DFT results

Crystal & Symmetry & System & Theory & Remark & Result & observed \\
\hline
cadmium iodide (CdI₂) & P3̄m1 & free-standing 2D crystal, 1 layer & rVV10 & - & formation energy -0.82 eV per atom & - \\
Fe₆SnSi & P4/mmm & Ge_Sn, 1 in 4 & r2SCAN meta-GGA & doubtful: it includes the strain energy of another functional's geometry & substitutional energy -0.58 eV & - \\
Co3Cu2 & Cm & neutral N interstitial, 30-atom cell & DFT (PBEsol) & doubtful & net magnetic moment of the simulation cell (spin only) 25.32 μ_B & - \\
Au₄Cu₅Zn & C2/m & - & PET-OMat-S (machine-learned potential) & - & formation energy -0.08 eV per atom & - \\
tetragonal strontium titanate & - & Gd_Ti, 1 in 8 & DFT (PBEsol) & - & net magnetic moment of the simulation cell (spin only) 6.004 μ_B; largest single-site spin moment (m_max) 6.491 μ_B & - \\
B1 sodium hydride (001) & - & 9.6 Å film & r2SCAN+D3(BJ) & - & theoretical minimum direct band gap 4.589 eV & - \\
B19 TiAu & Pmma & - & HSE06 hybrid DFT & - & DOS within ~0.4 eV of EF 0.529 states/eV per atom; spin polarisation in the vicinity of the Fermi level -4.85 %; largest single-site spin moment (m_max) 1.112 μ_B & ordered moment 0.15 μB (for Ti, at 2 K, by neutron diffraction, on a polycrystal) \\
MoPd₂Ge₃ (110) & Pmc2₁ & 10.0 Å film & r2SCAN meta-GGA & - & work function φ 4.71 eV & - \\